Computed values

PET-MAD-S 1.6 (machine-learned potential) predicts that ZnC<sub>2</sub>Se<sub>2</sub> [Pc] (at p = 8 GPa) has a volume per atom of 14.1 Å^3/atom.

GFN1-xTB (tight binding) gives SnSi<sub>3</sub>CGe<sub>3</sub> [Cm] (+0.75% uniaxial strain parallel to [010]) a volume per atom of 20.2 Å^3/atom.

DFT-r2SCAN predicts that Ge<sub>5</sub>Si<sub>7</sub> [P3m1] has a volume per atom of 21.2 Å^3/atom.

DFT-PBEsol predicts that rock-salt VH [Fm-3m] has a volume per atom of 7.4 Å^3/atom.

DFT (LDA) predicts that ordered InP<sub>0.2</sub>As<sub>0.4</sub>Sb<sub>0.4</sub> [Cm] has a volume per atom of 29.3 Å^3/atom.

optB88-vdW gives HfTiN [Cmmm] (-2% biaxial strain in the (100) plane) a volume per atom of 13.6 Å^3/atom.

PET-OMAD-S+D3(BJ) (machine-learned potential) gives ordered AlSe<sub>0.5</sub>S<sub>0.5</sub> [R3m] (R3m ordered phase, 17% dissimilar pairs) a volume per atom of 21.8 Å^3/atom.

As measured, Fe2H3P3O9 (P63/m) has a volume of 12.07 Å³/atom (293 K, diffraction). DFT-PBE gives Fe2H3P3O9 [P63/m] (remark: not the ground state) a volume per atom of 13.0 Å^3/atom.